Task: estimate the LDA result for ZrMoPBr (Pmm2) (remark: doubtful: it includes the strain energy of another functional's geometry).
Answer: E<sub>f</sub> -0.73 eV per atom

Task: estimate the LDA result for Hf<sub>3</sub>Si<sub>3</sub>N<sub>8</sub> (R3) (remark: doubtful: it includes the strain energy of another functional's geometry).
Answer: E<sub>f</sub> -1.71 eV per atom

Q: What does PET-OMat-S (machine-learned potential) give for ZrW<sub>2</sub>MoN<sub>4</sub> (P3m1)?
A: The E<sub>f</sub> is -0.58 eV per atom.

Q: What does PBE+D3(BJ) give for Mg2AsCl (R3m)?
A: The E<sub>f</sub> is -0.81 eV per atom.

Q: What does SevenNet-0 (machine-learned potential) give for β-NaFeO2-type ZnGeN<sub>2</sub>?
A: The E<sub>f</sub> is -0.24 eV per atom.

Q: What does SevenNet-l3i5 (machine-learned potential) give for LaLuO<sub>2</sub>S (P3m1)?
A: The E<sub>f</sub> is -2.79 eV per atom.

Task: estimate the r2SCAN result for In<sub>2</sub>GaP<sub>2</sub>As (P3m1).
Answer: E<sub>f</sub> -0.37 eV per atom

Task: estimate the PET-OMAD-S (machine-learned potential) result for Pb3S2Se (Cmmm).
Answer: E<sub>f</sub> -0.54 eV per atom

Q: What does PBEsol give for InBi<sub>2</sub>FeO<sub>6</sub> (R3)?
A: The E<sub>f</sub> is -1.35 eV per atom.

Task: estimate the PBEsol result for LaGdCuO<sub>4</sub> (Cmcm).
Answer: E<sub>f</sub> -2.69 eV per atom

Experimentally, HfTiO4 (orthorhombic alpha-PbO2 type, disordered, Pbcn) has a formation enthalpy of -2034 kJ/mol (powder, 298 K, oxide-melt solution calorimetry with tabulated oxide enthalpies).
Q: What does r2SCAN give for HfTiO<sub>4</sub> (P-4m2) (remark: doubtful: it includes the strain energy of another functional's geometry)?
A: The E<sub>f</sub> is -3.50 eV per atom.

Q: What does PET-OMat-S (machine-learned potential) give for InAl2Sb3 (P3m1) (remark: doubtful: it includes the strain energy of another functional's geometry)?
A: The E<sub>f</sub> is 0.24 eV per atom.